Calculated properties

DFT-PBEsol gives In2PdSc [Cmcm, no. 63] (remark: without LO-TO splitting) a top zone-centre optical mode of 198 cm⁻¹.
DFT (LDA) predicts that a neutral gold-on-bromine antisite (AuBr) in AuBr4K2 [P4/mmm, no. 123] (cell size N_atoms = 28) has a near-Fermi-level density of states (DOS, window half-width ≈ 0.4 eV) of 0.198 states/eV per atom.
RS-DDH predicts that GaInTe3 [P1, no. 1] has a calculated largest spacing between adjacent energy levels near the Fermi level of 1.034 eV and a calculated energy gap between occupied and unoccupied states of 1.034 eV.
DFT-HSE06 gives CoNbRu [P63/mmc, no. 194] a calculated E_gap of 0.0 eV.
DFT-r2SCAN predicts that Mo2Nb [P-3m1, no. 164] has a near-Fermi-level density of states (DOS, window half-width ≈ 0.2 eV) of 0.544 states/eV per atom.
DD-r²SCANH gives a tantalum-on-niobium substitution (TaNb) (site 2 of 2) in BiNbO4 [P-1, no. 2] (1/4 substitution) a calculated largest spacing between adjacent energy levels near the Fermi level of 4.319 eV and a calculated energy gap between occupied and unoccupied states of 4.319 eV. As measured, undoped BiNbO4 (P-1) has a band gap of 3.36 eV (powder, diffuse reflectance).
r²SCAN+rVV10 predicts that Ag4AlMg3 [R-3m, no. 166] has a near-Fermi-level density of states (DOS, window half-width ≈ 0.4 eV) of 0.249 states/eV per atom.
PET-OMat-S (machine-learned potential) predicts that BNi6Sc2 [Fm-3m, no. 225] (remark: doubtful: the cell is unstable against strain in DFT) has a G_VRH of 41.40 GPa, a Hill Young's modulus EH of 114.4 GPa, an elastic tensor component C11 of 235.0 GPa, an elastic tensor component C12 of 124.8 GPa, an elastic tensor component C44 of 34.15 GPa and a Hill-averaged Poisson ratio of 0.382.